When monoclinic HgTi5S8 in C2/m is calculated with r2SCAN+rVV10, the theoretical density is 4.42 g/cc, the E_compound − E_competing phases is 37 meV/atom, the cohesive energy (E_coh) is 5.05 eV atom⁻¹ and the total DOS at the Fermi energy is 0.46 per eV per atom.
We ran first-order quasi-harmonic phonons in HSE06 (with r2SCAN's k-mesh correction) on chalcopyrite copper aluminum diselenide and found that its vibrationally corrected HSE06 volume V at T = 300 K is 22.16 Å3/atom, its absolute ratio of negative- to positive-Grüneisen mode contributions to thermal expansion at 300 K (HSE06) is 7 %, its α_a(300 K) from HSE06 is 11.8 ppm/K, its thermal expansion coefficient along the b axis at 300 K (HSE06) is 11.8 ppm/K, its HSE06 linear thermal expansivity parallel to c at T = 300 K is 4.4 ppm/K and its CLTE in the direction of lowest expansion (HSE06, 300 K) is 4.4 ppm/K. Measurements on CuAlSe2 (I-42d) find a volume of 21.54 Å³/atom (diffraction).
When tetragonal KMgBi in P4/nmm is calculated with r²SCAN, the total magnetic moment per atom is 0.00 μB per atom.
We ran r²SCAN on orthorhombic CaTi5O11 in Pnma and found that its modulus of elasticity in shear is 74 GPa and its E is 194 GPa.
When orthorhombic In2Ge3Bi2 in Pnnm is calculated with r2SCAN+rVV10, the theoretical density is 7.62 g/cc, the E_compound − E_competing phases is 241 meV/atom, the cohesive energy (E_coh) is 3.01 eV atom⁻¹ and the total DOS at the Fermi energy is 0.43 per eV per atom.
We ran r2SCAN+U on triclinic Mg8V5O16 in P-1 and found that its theoretical density is 3.95 g/cc and its E_compound − E_competing phases is 67 meV/atom.
We ran r²SCAN on orthorhombic Hf3MoN6 in Cmc21 and found that its total magnetic moment per atom is 0.00 μB per atom.
We ran r2SCAN+U on scheelite-type lithium gadolinium molybdate in I-4 and found that its theoretical density is 5.38 g/cc and its E_compound − E_competing phases is 5 meV/atom. In the lab, LiGdMo2O8 (scheelite, I41/a) shows a density of 5.25 g/cm³ (single crystal, X-ray).